| formula | symmetry | case | experiment | functional | remark | atomic volume [A^3/atom] |
|---|---|---|---|---|---|---|
| tetragonal AuGa₂AlAs₄ | I4̄2m, No. 121 | - | - | r²SCAN | - | 23 |
| monoclinic BaAuO₂ | C2/m, No. 12 | - | - | PET-OMAD-S (machine-learned potential) | - | 18 |
| cubic La₃SnO | Pm3̄m, No. 221 | - | - | HSE12s | - | 26 |
| Sn7Ge4Si | P3m1 | +0.8% biaxial strain in the (0001) plane | - | PBEsol | - | 30 |
| YVO4 | I41/amd | -1.5% biaxial strain in the (001) plane | unstrained YVO4 (I41/amd): volume 13.28 Å³/atom (diffraction) | CHGNet 0.3.0 (machine-learned potential) | - | 14 |
| marcasite-type FeSe2 | Pnnm | +2% biaxial strain in the (010) plane | unstrained FeSe2 (Pnnm): volume 16.61 Å³/atom (diffraction) | PET-OMAD-S (machine-learned potential) | - | 16 |
| MnP-type PdSn | - | - | volume 18.74 Å³/atom (diffraction) | PBEsol | - | 19 |
| MgZnSi2Sb4 | I-4 | - | - | N12 | - | 28 |
| tetragonal NbNi₂Ag | P4/mmm, No. 123 | - | - | r²SCAN | - | 14 |
| normal spinel magnesium aluminum oxide | - | uniaxial strain ∥ [111]: +2.4% | unstrained MgAl2O4 (Fd-3m): volume 9.45 Å³/atom (diffraction) | PBEsol | - | 10 |
| cubic K₂YO₆Cl | Fm3̄m, No. 225 | - | - | vdW-DF-cx | - | 12 |
| scheelite LuNbO4 | I41/a | - | - | r²SCAN | - | 12 |
| tetragonal RbNaAu₄P₂ | I4̄, No. 82 | - | - | LDA | - | 28 |
| BaIrF6 | R-3m | +0.75% biaxial strain in the (11-20) plane | unstrained BaIrF6 (R-3): volume 14.38 Å³/atom (293 K, diffraction) | r²SCAN | - | 15 |
| monoclinic InGaSSe₂ | Cc, No. 9 | - | - | AM05 | - | 26 |
| L12 MnZn₃ | - | - | volume 14.38 Å³/atom (diffraction) | r²SCAN | not the ground state | 14 |
| hexagonal TiBiS₂ | P6̄m2, No. 187 | - | - | r²SCAN | - | 22 |
| tetragonal FeIr₂Rh | I4̄m2, No. 119 | under 4 GPa | - | LDA | doubtful | 13 |
| tetragonal Bi₂VSbO₈ | I4̄, No. 82 | under 5 GPa | - | mBEEF | - | 13 |
| rhombohedral perovskite potassium niobium oxide | - | - | KNbO3 (P4mm): volume 12.98 Å³/atom (diffraction) | vdW-DF2 | - | 14 |
| Hg3CdSSe3 | R3m | - | - | r²SCAN | - | 23 |
| orthorhombic YCuSnS₃ | Ama2, No. 40 | - | - | PBEsol | - | 21 |
| tetragonal potassium azide | - | - | volume 16.62 Å³/atom (diffraction) | SG4 | - | 17 |
| cubic BaSrNb₂O₆ | Fm3̄m, No. 225 | under 2.5 GPa | - | TM | - | 13 |
| triclinic W₄Se₅STe₂ | P1, No. 1 | - | - | rVV10 | - | 22 |
| cubic TiRuNiAl | F4̄3m, No. 216 | - | - | PBEsol | - | 13 |
| S | C2/m | - | S (Fddd): volume 25.52 Å³/atom (diffraction) | HSE06+D3(BJ) | - | 23 |
| tetragonal GeS₂ (germanium(IV) sulfide) | I4̄2d, No. 122 | - | volume 22.88 Å³/atom (diffraction) | rev-vdW-DF2 | doubtful: it relaxed to a cell whose proportions differ from the given one's by over 8% | 23 |
| orthorhombic ScIrGa₂ | Cmcm, No. 63 | under 6 GPa | - | r²SCAN | - | 16 |
| C40 chromium disilicide | - | (0001) biaxial strain, ε = -2% | unstrained CrSi2 (P6422): volume 12.02 Å³/atom (diffraction) | PET-MAD-S 1.6 (machine-learned potential) | - | 11 |
| trigonal SrVAsO₆ | P312, No. 149 | - | - | r²SCAN+rVV10 | - | 13 |
| trigonal SrAl₂H₂ | P3̄m1, No. 164 | - | volume 16.75 Å³/atom (diffraction) | r²SCAN | - | 17 |